DFT-PBEsol predicts that CoIrSi₂ [Pmn2₁] has an energy of formation of -0.6 eV/atom.
DFT-PBEsol predicts that the (11-20) surface of Cu2InAlO4 [P-3m1] (7.7 Å film) has an electron affinity of 4.2 eV.
DFT-PBEsol gives Sb substituting for Sn in SnSi4C5 [Cm] (1 in 5) a lattice constant a of 10.52 Å, a lattice constant b of 3.163 Å, a lattice constant c of 7.778 Å, a mean distance from the doped site to its 4 nearest neighbours of 2.102 Å and a change in volume per atom of -0.119 %.
Experimentally, bulk GaSe (P63/mmc) has a smallest direct gap of 1.97 eV (powder, diffuse reflectance). HSE06@PBE predicts that a nanosheet of 2H beta-gallium selenide (layer count 2) has a calculated smallest direct gap of 2.313 eV.